Rb5NaSe3 [P-62m, no. 189] was studied in PBE, where its mean electron effective mass equals 0.26 m_e.
TaNbC2 [Pmm2, no. 25] was studied in PET-OMAD-S (machine-learned potential), where its energy relative to the P-6m2 order with 25% unlike pairs equals 0.472 meV/atom.
Within r2SCAN, HfZrCN [P3m1, no. 156] (+2.4% [1-100] uniaxial strain) is found to have a lattice constant a of 3.258 Å, a lattice constant c of 5.515 Å, a density of 9.839 g/cm³, a mean distance to the nearest neighbour of 2.292 Å, a shortest distance from C to its first shell of neighbours of 2.286 Å and a longest distance from C to its first shell of neighbours of 2.338 Å.
As measured, Si (Fd-3m) has a Debye temperature of 630 K (approximate value). Within LDA, 4H-Si [P63/mmc, no. 194] is found to have an elastic Debye temperature of 637.8 K.
Experimentally, NiSb (P63/mmc) has a formation enthalpy of -70.6 kJ/mol (give or take 0.019, at 298 K, by direct synthesis calorimetry). Within PBEsol, NiSb [F-43m, no. 216] is found to have a formation energy of 0.23 eV/atom.
Within Stillinger-Weber (force field), CdZnSeTe [P3m1] (+2.4% uniaxial strain along [11-20]) is found to have an energy relative to the unstrained cell of 2.995 meV/atom and a uniaxial stress, positive in tension of 1.442 GPa.
Within RPBE, AuCuIn [P3m1, no. 156] is found to have a formation energy of 0.02 eV/atom.
Within rVV10, InAlP2 [P-4m2, no. 115] (+2% (001) biaxial strain, out-of-plane dimension fixed) is found to have an energy relative to the unstrained cell of 8.792 meV/atom and a mean in-plane stress, positive in tension of 2.862 GPa.
Within rVV10, ZrS3 [P21/m, no. 11] is found to have a volume of 21.4 Å³/atom.
Within PET-OMat-S (machine-learned potential), RuCo2NiSi8 [R3m, no. 160] is found to have a volume of 13.5 Å³/atom.
NbMoTe3 [P21/m, no. 11] was studied in PBE, where its formation energy equals -0.27 eV/atom.
Within PBEsol, Hf2CoPt3Si4 [C222, no. 21] is found to have a density of 12.30 g/cm³, a mean distance to the nearest neighbour of 2.430 Å, a lattice constant a of 5.470 Å, a lattice constant b of 10.06 Å, a lattice constant c of 5.465 Å and a mean distance from the Pt site to its 4 nearest neighbours of 2.415 Å.
Within PBEsol, NaLiS2 [P63/mmc, no. 194] (+1.6% axial strain along [1-100] at fixed cross-section) is found to have a mean distance to the nearest neighbour of 2.431 Å, a shortest distance from Li to its first shell of neighbours of 2.621 Å and a longest distance from Li to its first shell of neighbours of 2.648 Å.
NaLiTe2 [P63/mmc, no. 194] (-1.5% biaxial strain parallel to (0001)) was studied in PBE (remark: doubtful), where its density of states within about 0.2 eV of the Fermi level equals 0.110 states/eV per atom.
InFeO3 [R32, no. 155] was studied in PBE (remark: doubtful), where its hole mass (harmonic mean over directions) equals 1.876 m_e.
Within PBE, MgCdZn2O4 [Pm, no. 6] is found to have a volume of 13.4 Å³/atom.
Experimentally, InSb (F-43m) at ambient pressure has a volume of 33.85 Å³/atom (diffraction). InSb-I (at p = 4 GPa) was studied in r2SCAN, where its volume equals 32.6 Å³/atom.
Experiment gives unstrained InP (zinc blende, F-43m) a highest zone-centre phonon of 305 cm⁻¹ (single crystal, 300 K, Raman scattering). zinc-blende InP [F-43m] (-1% biaxial strain in the (001) plane) was studied in PET-OMAD-S+D3(BJ) (machine-learned potential) (remark: without LO-TO splitting), where its highest zone-center phonon frequency equals 313 cm-1.
Within MACE-MPA-0 (machine-learned potential), MnCuZnAl [P4mm] is found to have a lowest optical phonon at the zone centre (negative if imaginary) of 130.9 cm⁻¹.
Within SevenNet-0+D3(BJ) (machine-learned potential), YScInN3 [P3m1, no. 156] is found to have a bulk modulus of 159 GPa.
Within PBE, InAuTe [P63/mmc, no. 194] (remark: doubtful: it relaxed to a cell whose proportions differ from the given one's by over 8%) is found to have a formation energy of -0.11 eV/atom.
Ge4SSe2Te [Pm, no. 6] was studied in r²SCAN+rVV10, where its calculated band gap equals 0.64 eV.
A 2D sheet of ZrMo2O8 (+3.2% in-plane uniaxial strain perpendicular to the shortest lattice vector) was studied in HSEsol, where its electron affinity equals 5.32 eV.
SnGeSeTe [Pmn21, no. 31] was studied in rev-vdW-DF2 (remark: doubtful: the gap is so narrow that the bands may be inverted), where its hole mass (harmonic mean over directions) equals 0.183 m_e.
CuZnSn2O6 [R3] (at 8 GPa) was studied in HSE06, where its largest spin moment on one atom equals 0.700 μB.
Measurements on Cs2TiF6 (P-3m1) find a volume of 18.59 Å³/atom (295 K, diffraction). Cs2TiF6 [P-3m1, no. 164] was studied in r2SCAN, where its volume equals 18.4 Å³/atom.
CoNi2Cu [R3m, no. 160] was studied in r²SCAN+rVV10, where its net magnetic moment equals 0.79 μB/atom.
LuAlO3 [C2/m] was studied in PBE, where its mean electron effective mass equals 0.38 m_e.
Within PBEsol, Sr2BiTaO6 [P4/mmm, no. 123] is found to have a volume of 15.2 Å³/atom.
Experiment gives NaNO3 (R-3c) at ambient pressure a static permittivity of 6.85 (powder, 292 K, radio-frequency dielectric measurement). Within PBE, nitratine (NaNO3) [R-3c, no. 167] (at p = 3 GPa) is found to have a static dielectric constant of 5.6.
YSc2N3 [P21/m, no. 11] was studied in r2SCAN, where its volume equals 12.5 Å³/atom.
Within LDA, RuTiV2O8 [Imm2] is found to have a density of 5.392 g/cm³, a mean distance to the nearest neighbour of 1.837 Å, a lattice constant a of 6.425 Å, a lattice constant b of 6.484 Å, a lattice constant c of 5.601 Å and a mean distance from the Ru site to its 6 nearest neighbours of 1.958 Å.